TaNb5Mo6Al4 (C2), +2.4% biaxial strain in the (001) plane, other dimensions held by r²SCAN (remark: doubtful) => N(E) within ~0.4 eV of EF 0.826 states/eV per atom
PbNb2O6 (R3), +1.5% biaxial strain in the (0001) plane, other dimensions held by GGA-PBEsol => strain energy 3.332 meV atom⁻¹, average of the two in-plane principal stresses (tension taken as positive) 2.990 GPa
PdHg₂Zn (Pmm2, no. 25) by GGA-PBEsol => N(E) within ~0.2 eV of EF 0.353 states/eV per atom
Mn₂IrCo (C2/m, no. 12), external pressure of 7.5 GPa by PET-OMat-S (machine-learned potential) (remark: not the ground state) => volume per atom 11.3 Å^3/atom
B₃AlN₂P₂ (P3m1, no. 156) by MACE-MPA-0 (machine-learned potential) => compression modulus 175 GPa
SrTiO3 (P4mm) by HSEsol => calculated Eg (direct) 3.809 eV; vs expt.: SrTiO3 (cubic perovskite, Pm-3m): smallest direct gap = 3.75 eV (Γ-Γ)
CaCuP (P6₃/mmc, no. 194) by PET-OMAD-S (machine-learned potential) (remark: without LO-TO splitting) => highest-frequency Γ mode without LO–TO splitting 301 cm^-1
Ta5AlC6 (Pmmm) by PET-MAD-S 1.6 (machine-learned potential) => formation energy per atom -0.62 eV per atom
Ag₂HgSn (F-43m, no. 216) by GGA-PBEsol => calculated density 10.98 g cm⁻³, average nearest-neighbour interatomic distance 2.973 Å, a-axis length 6.865 Å, avg. NN distance at the Ag site (8 neighbors) 2.973 Å
GaAlN₂ (P3m1, no. 156) by GGA-PBEsol => effective mass of electrons 0.23 m_e
GeSi7C8 (R3m) by r²SCAN => formation energy per atom -0.26 eV per atom
diamond cubic silicon (Fd-3m, no. 227) by HSE06 => calculated band-gap energy 1.18 eV; vs expt.: band gap = 1.12 eV (diamond cubic, 300 K, absorptance spectroscopy with Tauc analysis)
Pb3SSeTe (Cm) by PET-OMAD-S (machine-learned potential) => volume per atom 29.6 Å^3/atom
TiMoN₂O₂ (C2/m, no. 12), under biaxial strain of +0.5% in the (010) plane by GGA-PBEsol => strain energy 0.605 meV atom⁻¹, average of the two in-plane principal stresses (tension taken as positive) 1.802 GPa
Ba₄MgZr₅O₁₅ (Cmmm, no. 65) by r²SCAN => effective mass of electrons 0.89 m_e
tetrataenite (NiFe) by WC => N(E) within ~0.2 eV of EF 0.602 states/eV per atom, mean carrier speed at the Fermi energy 4.711 10⁵ m/s, spin polarization around the Fermi energy -41.15 %, max. atomic spin moment ms 2.583 μB; vs expt.: Fe0.5Ni0.5 (alloy, Fm-3m): ordered moment = 2.54 μB (single crystal, for Fe, 300 K, disordered, neutron scattering)